First-principles data

PBE+D3 run on hcp Ag finished: atomic volume = 16.8 Å³/atom; vs measured: volume 17.81 Å³/atom (diffraction)
GGA-PBE run on trigonal BAlN2 (space group P3m1) finished: atomic volume = 8.4 Å³/atom
WC run on rhombohedral BiFeO3 finished: atomic volume = 12.1 Å³/atom; vs measured: volume 12.48 Å³/atom (diffraction)
r2SCAN meta-GGA run on orthorhombic Cd3ZnHgSeTe4 (space group C222) finished: atomic volume = 32.6 Å³/atom
MACE-MPA-0 (machine-learned potential) run on tetragonal InLiO (space group P4/mmm) finished: atomic volume = 13.6 Å³/atom
rigid-ion Morse (force field) run on tetragonal GeSi3O8 (space group P-4), (001)-plane biaxial strain: +1.5% (remark: doubtful) finished: atomic volume = 18.1 Å³/atom
PET-OMat-S+D3(BJ) (machine-learned potential) run on trigonal CdSiMoO6 (space group P312), [1-100] axis strained uniaxially by +1.2% finished: atomic volume = 11.4 Å³/atom
MACE-MPA-0 (machine-learned potential) run on B20 CoSi (space group P213), +1.2% biaxial strain in the (001) plane finished: atomic volume = 10.9 Å³/atom
MACE-MPA-0 (machine-learned potential) run on tetragonal NaCsClI (space group P4/mmm) finished: atomic volume = 45.4 Å³/atom
GGA-PBE run on orthorhombic Pt2GeSi (space group Pmn2_1), (010)-plane biaxial strain: -0.75% finished: atomic volume = 16.0 Å³/atom
MACE-MPA-0 (machine-learned potential) run on Zn4TeSSe2 (space group Pm) finished: atomic volume = 24.2 Å³/atom
GGA-PBE run on CdHgAsI (space group R3m), +2.25% biaxial strain in the (11-20) plane finished: atomic volume = 36.3 Å³/atom
GGA-PBE run on AgY2Ge2 (space group P4/mbm) finished: atomic volume = 21.9 Å³/atom
GGA-PBEsol run on In4B4As3Sb5 (space group Pmm2), -1.5% uniaxial strain along [100] finished: atomic volume = 23.3 Å³/atom
PBE+D3(BJ) run on tetragonal La2CuS4 (space group I4/mmm) finished: atomic volume = 21.3 Å³/atom; vs measured: La2CuS4 (P21/c): volume 21.90 Å³/atom (diffraction)
MACE-MPA-0+D3(BJ) (machine-learned potential) run on cubic CdZnIn4O8 (space group F-43m) finished: atomic volume = 13.6 Å³/atom